Within HSE03, V substituting for Si in zinc-blende SiGe [F-43m] (1 in 27) (remark: doubtful) is found to have a total spin moment per cell of 3 Bohr magnetons and a largest local magnetic moment (spin contribution) of 2.172 Bohr magnetons.
Within MS0, a freestanding sheet of monoclinic zirconium vanadium telluride (ZrV<sub>2</sub>Te<sub>6</sub>) [C2/m] (2-layer slab) (remark: doubtful: the cells may differ in a second way, such as a distortion that only some of them made, so their differences needn't come from the stated change) is found to have a magnetic moment of 0.3 μ_B/atom.
triclinic CuAgSiSe<sub>3</sub> [P1] was studied in PET-OMat-S (machine-learned potential), where its ΔE<sub>mix</sub> vs. Cm Cu<sub>2</sub>SiSe<sub>3</sub> and Cm Ag<sub>2</sub>SiSe<sub>3</sub> equals 2.582 meV per atom.
trigonal CoAgAl<sub>2</sub> intermetallic [P-3m1] was studied in PET-OMat-S (machine-learned potential), where its Hill-averaged shear modulus G<sub>H</sub> equals 53.83 GPa, its aggregate Young's modulus Y (VRH) equals 137.5 GPa, its elastic stiffness c11 equals 164.3 GPa, its elastic stiffness c12 equals 70.49 GPa, its elastic stiffness c13 equals 64.18 GPa and its elastic stiffness c33 equals 203.3 GPa.
Within r2SCAN+rVV10, Ni at the Pt position (4-fold site) in tetragonal Sr<sub>2</sub>Pt<sub>3</sub>AgSn<sub>4</sub> intermetallic [P-4m2] (1/12 substitution) is found to have a substitution energy E<sub>sub</sub> of 1.2 eV.
Within HSE, H at the O position in orthorhombic Ca<sub>3</sub>SiO [Imma] (1/6 substitution) (remark: doubtful: it includes the strain energy of another functional's geometry) is found to have a substitution energy E<sub>sub</sub> of 6.4 eV.
Si substituting for Ge in TiCoGe [Pnma] (1 in 8) was studied in r²SCAN, where its a equals 6.187 angstrom, its b equals 3.768 angstrom, its cell length c equals 6.935 angstrom, its mean dopant-site bond length (CN = 9) equals 2.475 angstrom and its volume change per atom equals -0.749 %.
Within HSE, As substituting for Sb in BaMg2Sb2 [C2/c] (1 in 16) (remark: doubtful: it includes the strain energy of another functional's geometry) is found to have a substitution energy E<sub>sub</sub> of -0.4 eV.
Within r²SCAN, tetragonal PdAuAgIn intermetallic [I-4m2] is found to have an a of 4.237 angstrom and a cell length c of 7.751 angstrom.
The (010) facet of orthorhombic Co<sub>5</sub>NiGa<sub>6</sub> intermetallic [Cmmm] (18.1-Å-thick slab) was studied in WC (remark: doubtful), where its work function Φ equals 4.7 eV.
A neutral Nb vacancy (site 6 of 8) in Nb4AsP3 [Pm] (32-atom cell, from the pure elements) was studied in HSE (remark: doubtful: it includes the strain energy of another functional's geometry), where its ΔE<sub>f</sub> equals 4.9 eV.
The (100) facet of tetragonal palladium tin telluride (Pd<sub>6</sub>SnTe<sub>2</sub>) [I4mm] (6.0-Å-thick slab) was studied in HSE12s, where its work function Φ equals 4.8 eV.
The (110) facet of tetragonal MoNi<sub>2</sub>Zn intermetallic [P4/mmm] (9.3-Å-thick slab) was studied in r²SCAN, where its E<sub>surf</sub> equals 2.4 J m⁻².
The (010) surface of HgZn4Te5 [Imm2] (10.9 Å film) was studied in r2SCAN+rVV10, where its CBM depth below vacuum equals 3.6 eV.
Within r²SCAN, neutral O in an interstitial position in monoclinic Al<sub>8</sub>As<sub>7</sub>Sb [Cm] (48-site supercell) is found to have a largest displacement of a host atom of 0.817 angstrom.
Within HISS, a neutral Mo monovacancy (site 3 of 5) in orthorhombic WMo<sub>5</sub>Ir<sub>4</sub>Pt<sub>2</sub> intermetallic [Pmm2] (48-site supercell) is found to have a density of states N(E) averaged over approximately E<sub>F</sub> ± 0.4 eV of 0.516 states/eV per atom.
Within BEEF-vdW, As at the Sb position in triclinic nickel tin antimonide (Ni<sub>2</sub>Sn<sub>2</sub>Sb) [P-1] (1/6 substitution) is found to have a density of states N(E) averaged over approximately E<sub>F</sub> ± 0.4 eV of 0.456 states/eV per atom.
Within r²SCAN, Au substituting for Hg in YHg3 [P63/mmc] (1 in 18) is found to have a substitution energy E<sub>sub</sub> of -0.4 eV.
The (100) facet of orthorhombic copper zinc oxide (Cu<sub>2</sub>ZnO<sub>3</sub>) [Pmmn] (7.8-Å-thick slab) was studied in r2SCAN+rVV10, where its computed electronic band gap equals 0.2 eV.
hexagonal titanium dioxide [P6<sub>2</sub>22] was studied in GGA-PBEsol, where its volume per atom equals 20 Å³ per atom. As measured, TiO2 (P42/mnm) has a volume of 10.39 Å³/atom (300 K, diffraction).
Within mBEEF, the (001) facet of orthorhombic niobium rhodium arsenide (NbRhAs<sub>2</sub>) [Pnma] (12.7-Å-thick slab) is found to have a density of states N(E) averaged over approximately E<sub>F</sub> ± 0.2 eV of 0.577 states/eV per atom.
Within r2SCAN+D3(BJ)-ATM, the (100) surface of Ag3Cu [P4/nmm] (7.1 Å film) is found to have a density of states N(E) averaged over approximately E<sub>F</sub> ± 0.2 eV of 0.281 states/eV per atom.
Si substituting for C in Ti4AuZnC2 [P-6m2] (1 in 8) was studied in BEEF-vdW, where its density of states N(E) averaged over approximately E<sub>F</sub> ± 0.4 eV equals 0.754 states/eV per atom.
Within r2SCAN+D3(BJ), monoclinic Mo2SSeTe2 [Cm, no. 8] is found to have an E<sub>f</sub> of -0.6 eV/atom.